Computed values

## Ba3ZrRuSnO9 [Amm2]
SevenNet-l3i5 (machine-learned potential) results
remark: without LO-TO splitting
highest Γ-point phonon frequency: 720 cm^-1

## Cd2SSe2TeZn2 [P3m1], on the lattice of Hg2Zn2Se2TeS
PBEsol results
remark: without LO-TO splitting
highest Γ-point phonon frequency: 300 cm^-1

## Cl6PbSn [R3]
PET-OMat-S+D3(BJ) (machine-learned potential) results
remark: without LO-TO splitting
highest Γ-point phonon frequency: 286 cm^-1

## As8Ga7In [Pm]
MACE-MPA-0 (machine-learned potential) results
remark: without LO-TO splitting
highest Γ-point phonon frequency: 247 cm^-1

## LaNaO4Ti [I4mm]
SevenNet-l3i5 (machine-learned potential) results
remark: without LO-TO splitting
highest Γ-point phonon frequency: 666 cm^-1

## wurtzite GaSb [P63mc], -0.5% uniaxial strain along [11-20]
PBEsol results
remark: without LO-TO splitting
highest Γ-point phonon frequency: 223 cm^-1
measured: GaSb (F-43m): highest zone-centre phonon = 226 cm⁻¹ (by Raman scattering, on a bulk sample)

## HfO4Zr [P-4m2]
CHGNet 0.3.0 (machine-learned potential) results
remark: without LO-TO splitting
highest Γ-point phonon frequency: 589 cm^-1

## GeO8Si3 [Immm], at 8 GPa
MACE-MPA-0 (machine-learned potential) results
remark: without LO-TO splitting
highest Γ-point phonon frequency: 932 cm^-1

## B1 MgO, +3% biaxial strain in the (111) plane
LDA results
remark: without LO-TO splitting
highest Γ-point phonon frequency: 363 cm^-1
measured: unstrained MgO (rocksalt, Fm-3m): highest zone-centre phonon = 396 cm⁻¹ (single crystal, 300 K, infrared spectroscopic ellipsometry)

## B2 CoFe [Pm-3m]
LDA results
remark: without LO-TO splitting
highest Γ-point phonon frequency: 238 cm^-1

## GeSi [I-4m2]
PBE results
remark: without LO-TO splitting
highest Γ-point phonon frequency: 460 cm^-1
measured: Si0.5Ge0.5 (diamond-type random alloy, Fd-3m): highest zone-centre phonon = 490 cm⁻¹ (film, 300 K, Raman scattering)

## Ag2S [Fm-3m]
rSCAN results
remark: without LO-TO splitting
highest Γ-point phonon frequency: 76 cm^-1

## B2NP [R3m], +0.8% biaxial strain in the (11-20) plane
LDA results
remark: without LO-TO splitting
highest Γ-point phonon frequency: 992 cm^-1

## Al4S2SeTe [P3m1], at 6 GPa
LDA results
remark: without LO-TO splitting
highest Γ-point phonon frequency: 501 cm^-1

## Ge5Si [Imm2], -0.5% biaxial strain in the (001) plane
GFN1-xTB (tight binding) results
remark: without LO-TO splitting
highest Γ-point phonon frequency: 315 cm^-1

## HgMgO4Zn2 [P3m1], +4.5% shear strain between [0001] and [1-100]
PET-OMAD-S (machine-learned potential) results
remark: without LO-TO splitting
highest Γ-point phonon frequency: 588 cm^-1

## AsIn2P [P3m1]
PBE results
remark: without LO-TO splitting
highest Γ-point phonon frequency: 288 cm^-1

## Pt2ZnAg [P4/mmm], -1% biaxial strain in the (001) plane
PBEsol results
remark: without LO-TO splitting
highest Γ-point phonon frequency: 211 cm^-1

## AlKMo2O8 [P-3m1], at 6 GPa
PBEsol results
remark: without LO-TO splitting
highest Γ-point phonon frequency: 1044 cm^-1
measured: AlKMo2O8 (P-3m1) at ambient pressure: highest zone-centre phonon = 1003 cm⁻¹ (powder, 295 K, Raman spectroscopy)

## H2NbSc [Pmmm]
PET-MAD-S 1.6 (machine-learned potential) results
remark: without LO-TO splitting
highest Γ-point phonon frequency: 1485 cm^-1

## BrHSr [P4/nmm], on the lattice of SrHI
PBE+D3(BJ) results
remark: without LO-TO splitting
highest Γ-point phonon frequency: 882 cm^-1

## cubic SrZrO3 [Pm-3m]
rev-vdW-DF2 results
remark: without LO-TO splitting
highest Γ-point phonon frequency: 539 cm^-1

## rock-salt HfC [Fm-3m]
r2SCAN+rVV10 results
remark: without LO-TO splitting
highest Γ-point phonon frequency: 427 cm^-1

## CdMg3O8Zn4 [Pm]
MACE-MPA-0+D3(BJ) (machine-learned potential) results
remark: without LO-TO splitting
highest Γ-point phonon frequency: 589 cm^-1

## AlInN2 [P3m1]
LDA results
remark: without LO-TO splitting
highest Γ-point phonon frequency: 723 cm^-1

## BaMg2P2 [P-3m1], -1.2% biaxial strain in the (10-10) plane
PBE results
remark: without LO-TO splitting
highest Γ-point phonon frequency: 307 cm^-1

## CdHgTe5Zn3 [Cm]
PET-OMat-S (machine-learned potential) results
remark: without LO-TO splitting
highest Γ-point phonon frequency: 171 cm^-1

## Al2PSb [P3m1], -1.5% uniaxial strain along [11-20], other dimensions held
PET-OMAD-S+D3(BJ) (machine-learned potential) results
remark: without LO-TO splitting
highest Γ-point phonon frequency: 422 cm^-1

## InGaAl2Sb4 [Cm]
PET-OMat-S (machine-learned potential) results
remark: without LO-TO splitting
highest Γ-point phonon frequency: 299 cm^-1

## cryolite-type F6Na3Y
PET-MAD-S 1.6 (machine-learned potential) results
remark: without LO-TO splitting
highest Γ-point phonon frequency: 481 cm^-1

## B1 CNb, +2.4% biaxial strain in the (001) plane, other dimensions held
MEAM (force field) results
remark: without LO-TO splitting
highest Γ-point phonon frequency: 543 cm^-1
measured: unstrained CNb (Fm-3m): zone-centre TO phonon = 17 THz (zone-centre optical mode, TO and LO not distinguished)

## CdO [F-43m], -1% biaxial strain in the (110) plane
LDA results
remark: without LO-TO splitting
highest Γ-point phonon frequency: 366 cm^-1
measured: unstrained CdO (rocksalt, Fm-3m): highest zone-centre phonon = 262 cm⁻¹ (infrared measurements)